Simulation summary

r²SCAN run on BaHgGeSe4 (space group #40), +5.4% [001]/[010] shear strain finished: orientationally averaged effective hole mass (harmonic average) = 0.789 m₀, E(ε) − E(0) = 5.793 meV per atom, shear stress τ = 1.113 GPa
PBE run on HfTi3O8 (space group Pm), -2% biaxial strain in the (001) plane (remark: doubtful) finished: orientationally averaged effective hole mass (harmonic average) = 3.920 m₀
r²SCAN run on hexagonal perovskite rubidium nickel chloride, ε_biax = -2.25% in the (0001) plane (remark: doubtful) finished: orientationally averaged effective hole mass (harmonic average) = 1.309 m₀
TPSS run on KMgYN2 (space group P-4m2), at 1 GPa finished: orientationally averaged effective hole mass (harmonic average) = 2.442 m₀
SCAN run on Ba3S2Se (space group P-6m2) finished: orientationally averaged effective hole mass (harmonic average) = 1.880 m₀, isotropic shear modulus μ (Hill approximation) = 22.21 GPa, E_Hill = 56.87 GPa, second-order elastic constant C11 = 67.03 GPa, second-order elastic constant C12 = 31.61 GPa
PBEsol run on Hf3Si3N8 (space group P-6), on the lattice of Ge3Si3N8 finished: orientationally averaged effective hole mass (harmonic average) = 0.707 m₀
PBEsol run on Tl3ClBr2 (space group #187), ε_biax = +1.2% in the (0001) plane finished: orientationally averaged effective hole mass (harmonic average) = 0.430 m₀
PBEsol run on Cu2InScO4 (copper indium scandium oxide) (space group #10) (remark: doubtful) finished: orientationally averaged effective hole mass (harmonic average) = 3.884 m₀
r²SCAN run on beta-sodium disulfide, ε_biax = +2% in the (0001) plane (remark: doubtful) finished: orientationally averaged effective hole mass (harmonic average) = 1.056 m₀
PBEsol run on Na4MoWO8 (sodium molybdenum tungsten oxide) (space group #216), uniaxial strain ε = +2.4% along [110] (remark: doubtful) finished: orientationally averaged effective hole mass (harmonic average) = 4.514 m₀
LDA run on titanium orthosilicate (space group #164), at 4 GPa finished: orientationally averaged effective hole mass (harmonic average) = 1.058 m₀
PBEsol run on silica (space group #15), uniaxial strain ε = -1.5% along [100] (remark: doubtful) finished: orientationally averaged effective hole mass (harmonic average) = 2.079 m₀
PBE+D3 run on Cs2NaAuCl6 (cesium sodium gold chloride) (space group #139) (remark: doubtful) finished: orientationally averaged effective hole mass (harmonic average) = 2.360 m₀
rev-vdW-DF2 run on Al8Te2Se3S3 (space group Cm), -2.25% biaxial strain in the (100) plane finished: orientationally averaged effective hole mass (harmonic average) = 0.355 m₀, E(ε) − E(0) = 9.040 meV per atom, half-trace of the in-plane stress tensor (compression negative) = -2.595 GPa
PBE run on Mg2Cd3HgTe6 (magnesium cadmium mercury telluride) (space group #8), ε_biax = +1% in the (100) plane finished: orientationally averaged effective hole mass (harmonic average) = 0.212 m₀, E(ε) − E(0) = 0.745 meV per atom, half-trace of the in-plane stress tensor (compression negative) = 0.358 GPa
PBE run on Li3Bi (space group Fm-3m), at 2 GPa finished: orientationally averaged effective hole mass (harmonic average) = 0.213 m₀
PBEsol run on Cd3ZnS4 (cadmium zinc sulfide) (space group #6), ε_biax = -0.5% in the (001) plane finished: orientationally averaged effective hole mass (harmonic average) = 0.312 m₀, E(ε) − E(0) = 0.544 meV per atom, half-trace of the in-plane stress tensor (compression negative) = -0.548 GPa
PBE+D3(BJ) run on Al2AsSb (space group #156) finished: orientationally averaged effective hole mass (harmonic average) = 0.233 m₀, isotropic shear modulus μ (Hill approximation) = 33.67 GPa, E_Hill = 85.19 GPa, second-order elastic constant C11 = 109.6 GPa, second-order elastic constant C12 = 40.30 GPa
LAK run on Pb5SeTe4 (space group #166), uniaxial strain ε = -3% along [11-20] (remark: doubtful) finished: orientationally averaged effective hole mass (harmonic average) = 0.115 m₀
PBE run on Hf2ZrSiO8 (space group I-4m2) finished: orientationally averaged effective hole mass (harmonic average) = 3.687 m₀
PBE run on Mg2CdZn3O6 (magnesium cadmium zinc oxide) (space group #8), (001)-plane biaxial strain: +1%, cell clamped out of plane (remark: doubtful: the differences between the cells may be largely numerical noise or rounding) finished: orientationally averaged effective hole mass (harmonic average) = 0.704 m₀
PBEsol run on ScGaB2N4 (space group #111) finished: orientationally averaged effective hole mass (harmonic average) = 1.207 m₀
PBEsol run on B3P2As (space group #119) finished: orientationally averaged effective hole mass (harmonic average) = 0.260 m₀
MS2 run on Ge2COS (space group #9), ε_biax = +0.75% in the (001) plane finished: orientationally averaged effective hole mass (harmonic average) = 1.551 m₀
PBEsol+D3(BJ) run on Cd4ZnSe5 (cadmium zinc selenide) (space group #119) finished: orientationally averaged effective hole mass (harmonic average) = 0.179 m₀
PBEsol run on H2Mg2SiO5 (space group #44), (001)-plane biaxial strain: +2%, cell clamped out of plane (remark: doubtful) finished: orientationally averaged effective hole mass (harmonic average) = 6.285 m₀
PBEsol run on Li2TaNbO6 (lithium tantalum niobium oxide) (space group #146), +3% [1-100]/[11-20] shear strain finished: orientationally averaged effective hole mass (harmonic average) = 1.950 m₀, E(ε) − E(0) = 2.357 meV per atom, shear stress τ = 2.423 GPa
PBEsol run on GaAl7N8 (space group Pmm2), +1% uniaxial strain along [001] (remark: doubtful) finished: orientationally averaged effective hole mass (harmonic average) = 1.095 m₀
PBE+U run on CaPbHf2O6 (calcium lead hafnium oxide) (space group #25) (remark: doubtful) finished: orientationally averaged effective hole mass (harmonic average) = 2.148 m₀
AM05 run on cubic cesium lead bromide (space group #221), ε_biax = +1.5% in the (001) plane finished: orientationally averaged effective hole mass (harmonic average) = 0.171 m₀, half-trace of the in-plane stress tensor (compression negative) = 0.726 GPa [observed: unstrained CsPbBr3 (Pnma): hole mass 0.24 m_e (single crystal, angle-resolved photoelectron spectroscopy)]
WC run on rock-salt magnesium oxide, uniaxial strain ε = +2% along [111] finished: orientationally averaged effective hole mass (harmonic average) = 0.857 m₀
revTPSS run on Mg3O2S (space group #164) finished: orientationally averaged effective hole mass (harmonic average) = 0.501 m₀